Compound, Symmetry, System, Theory, Result, observed
Ga4SnO7, No. 31, -, r2SCAN meta-GGA, bulk modulus 43 GPa, -
Pt3Bi4Te2, No. 4, -, DFT (PBEsol), bulk modulus 99 GPa, -
Ba8Sr8ThTi15O48, No. 44, -, r2SCANh, theoretical band gap with spin-orbit coupling 3.13 eV; density 5.72 g/cm³; energy above competing phases 41 meV/atom, -
IrAl3, No. 194, -, r2SCAN meta-GGA, bulk modulus 165 GPa, -
calcium oxide, -, -, r2SCAN+U, net magnetic moment 0.00 μB/atom, -
BiTiRuO6, P312, (0001) surface, r2SCAN meta-GGA, surface energy 0.57 J/m2, -
MgZrRu2H6, No. 225, -, r2SCAN meta-GGA, net magnetic moment 0.00 μB/atom, -
Sm2Pd5Cu5, No. 38, spin-restricted, r2SCAN meta-GGA, volume 16.4 Å³/atom, -
Bi3CuGe6O18, P1, -, r2SCANh, volume 14.7 Å³/atom, -
pyrochlore Sc2Si2O7, Fd-3m, -, DD-RSH-CAM, theoretical excess of the least direct gap over the band gap by DD-RSH-CAM 0.11 eV, -
zinc-blende aluminum phosphide, No. 216, -, HSE06 hybrid DFT, formation energy -0.74 eV/atom, "formation enthalpy = -39.8 kcal/mol, or -0.863 eV/atom (298 K)"
Hf2CuSb3, No. 115, -, r2SCAN meta-GGA, formation energy -0.40 eV/atom, -
CdAlSbSe, No. 160, -, r2SCANh, net magnetic moment 0.00 μB/atom, -
scandium chromite, No. 148, -, r2SCAN meta-GGA, volume 10.7 Å³/atom, -
Mn3Fe3Ga2, P-4m2, -, r2SCAN meta-GGA, largest atomic moment 3.55 μB; magnetisation 0.82 T; size of the spin polarisation at Fermi level 32 %; lead of parallel spins over the best other order -39 meV per magnetic atom, -
RbNi2F6, Fd-3m, -, r2SCAN meta-GGA, formation energy -2.38 eV/atom, -
βII-lithium orthovanadate(0 1 0) slab, -, atoms: as cut, "HSE06, as a correction to r2SCAN+rVV10", ionisation energy by HSE06 6.99 eV; electron affinity by HSE06 1.25 eV, -
Sr16Mn7RuMo8O48, No. 2, -, r2SCAN+U, formation energy -2.62 eV/atom, -
In3GaO6, Ia-3, interstitial Cl, "r2SCAN, against HSE06's band edges", "defect's donor level, below the conduction-band bottom 1.14 eV; defect's acceptor level, above the valence-band top 2.09 eV; defect's deepest level, from the nearer band edge 1.14 eV", -
V3Si2O8, Cmce, -, HSE06 hybrid DFT, theoretical band gap 1.88 eV, -
PbTi2O6, No. 12, -, r2SCAN meta-GGA, electronic permittivity by r2SCAN 6.50, -
YInSe3, No. 62, -, "derived from HSE06, and from the study of doping limits (r2SCAN+rVV10, against HSE06's band edges)", span between the two doping limits 1.31 eV, -
Ti3Co4Cu, No. 166, -, r2SCAN meta-GGA, shear modulus 80 GPa; Young's modulus 207 GPa, -
Ni2NbBO6, No. 62, -, HSE06 hybrid DFT, volume 9.7 Å³/atom, volume = 9.73 Å³/atom (diffraction)